## SnGe2SiO8 (Pmmm), neutral O vacancy (next to 1 Si), 36-atom cell
PBE results
largest shift of a host atom: 0.279 Å

## HfZrTiN$_3$ (Imm2), (010)-oriented surface, thickness t = 9.0 Å
SevenNet-0 (machine-learned potential) results
surface energy: 1.16 J/m2

## BaCdO$_2$ (P4/mmm)
PBE results
volume: 18.4 Å³/atom
observed: BaCdO2 (Pnma): volume 16.86 Å³/atom (diffraction)

## IrPt$_3$ (P4/mmm), (110)-oriented surface, thickness t = 4.0 Å
optB88-vdW results
density of states within about 0.2 eV of the Fermi level: 1.390 states/eV per atom

## CsCl-type potassium chloride, (110)-oriented surface, thickness t = 16.3 Å
PBE results
mean distance to the nearest neighbour: 3.290 Å
distance between the film's outermost nuclei: 13.58 Å
shortest distance between two atoms: 3.258 Å

## CdTeMoO6 (P-421m), sheet, 2 layers
rev-vdW-DF2 results
remark: doubtful: the result may have an error that comes from the set-up or the analysis
mean electron effective mass: 1.44 m_e

## ZnCdMg2TeSO2 (Pm, monoclinic)
PBEsol results
formation energy: -1.26 eV/atom

## scandium aluminate (R3c)
vdW-DF-C09 results
remark: doubtful: it includes the strain energy of another functional's geometry
formation energy: -3.53 eV/atom

## ferroelectric orthorhombic hafnia, (010)-oriented surface, thickness t = 15.2 Å
HSE06@PBE results
calculated band gap: 5.28 eV
observed: HfO2 (phase not stated): band gap 6.0 eV (gate oxide)

## zinc-blende Si$_{0.5}$Sn$_{0.5}$, neutral tin vacancy (V$_{\mathrm{Sn}}$), 32-atom supercell
PBEsol results
remark: doubtful: the moment doesn't fit the electron count, so bands are partly filled on this k-mesh
net spin moment of the cell: 0.535 μB
largest spin moment on one atom: 0.019 μB

## Fe$_2$Pt$_3$Ni (P2/m)
EAM (force field) results
shear modulus (Hill average): 54.78 GPa
Young's modulus (Hill average): 151.3 GPa
Poisson's ratio (Hill average): 0.381
longitudinal speed of sound in a polycrystal: 4.167 km/s
transverse speed of sound in a polycrystal: 1.827 km/s
elastic Debye temperature: 262.9 K

## ZrSi, (010) film, about 10 Å thick, with Hf for the outermost Zr
PBE results
remark: doubtful
work function: 3.54 eV

## Mg$_3$Cu$_3$As$_4$ (P-43m), neutral interstitial magnesium (Mg$_{\mathrm{i}}$), 40-atom cell, chemical potentials of the pure elements
LDA results
remark: doubtful: it includes the strain energy of another functional's geometry
formation energy: -2.21 eV

## fcc copper, (111)-oriented surface, thickness t = 16.4 Å
PBEsol results
mean distance to the nearest neighbour: 2.512 Å
distance between the film's outermost nuclei: 14.36 Å
shortest distance between two atoms: 2.507 Å

## TiNbRu$_4$Al$_2$ (R-3m), substitutional germanium impurity at the aluminum site (Ge$_{\mathrm{Al}}$), substitution level 1/8
r2SCAN results
substitution energy: 0.28 eV

## InGa$_2$PAs$_2$ (Imm2), (100)-oriented surface, thickness t = 8.1 Å
PBEsol results
mean distance to the nearest neighbour: 2.425 Å
distance between the film's outermost nuclei: 6.650 Å
shortest distance between two atoms: 2.325 Å

## CsKNaAlH$_6$ (F-43m)
GW (G₀W₀@PBEsol) results
calculated band gap: 4.36 eV

## coloradoite (mercuric telluride), (110)-oriented surface, thickness t = 14.1 Å
PBE results
surface energy: 0.11 J/m2

## In$_5$AlP$_6$ (Pm)
PET-OMat-S (machine-learned potential) results
bulk modulus: 62 GPa

## ordered PtS$_{0.5}$Se$_{1.5}$ (P-3m1), neutral interstitial sulfur (S$_{\mathrm{i}}$), 36-atom cell, chemical potentials of the pure elements
PBE+D3(BJ) results
formation energy: 1.50 eV

## AgPb (Pm-3m), (110) surface, 10.4 Å film
r2SCAN results
work function: 4.06 eV

## SrCu2Sb2 (P4/nmm), (100) surface, 9.2 Å film
r2SCAN results
density of states within about 0.2 eV of the Fermi level: 0.402 states/eV per atom

## CaMnSi (P4/nmm), (100)-oriented surface, thickness t = 9.8 Å
SevenNet-0 (machine-learned potential) results
surface energy: 0.94 J/m2

## Mn3Ir (P63/mmc), (0001) surface, 4.0 Å film
PBE results
remark: doubtful
work function: 5.03 eV

## In2Te2S, sheet
PET-OMAD-S (machine-learned potential) results
remark: doubtful: the cell and its end members may not have kept one structure
energy of mixing from In2S3 and In2Te3 as such sheets: 68.09 meV/atom

## ilmenite LN
PBE results
volume: 11.4 Å³/atom
observed: volume 11.26 Å³/atom (diffraction)

## ThOSe (P4/nmm), As substituting for Se, 1 in 8
r²SCAN+rVV10 results
net spin moment of the cell: 1 μB
largest spin moment on one atom: 0.411 μB

## AuBr (P42/ncm)
r²SCAN+D3(BJ) results
volume: 27.5 Å³/atom
observed: volume 28.02 Å³/atom (diffraction)

## MnFeCo$_3$Ni$_3$ (P-4m2)
LDA results
density of states within about 0.4 eV of the Fermi level: 1.281 states/eV per atom
spin polarisation near the Fermi level: -1.01 %
largest spin moment on one atom: 2.518 μB

## Ti$_5$Te$_4$ (I4/m)
PBE results
density of states within about 0.4 eV of the Fermi level: 0.867 states/eV per atom

## rhombohedral antimony triselenide, 2D slab, 2-layer-thick film
rev-vdW-DF2 results
electron affinity: 5.11 eV
observed: Sb2Se3 (Pnma): electron affinity 4.15 eV

## ordered Sn$_{0.5}$Ge$_{0.5}$Se, 2D slab
revPBE results
remark: doubtful: it relaxed to a cell whose proportions differ from the given one's by over 8%
ionization energy: 4.69 eV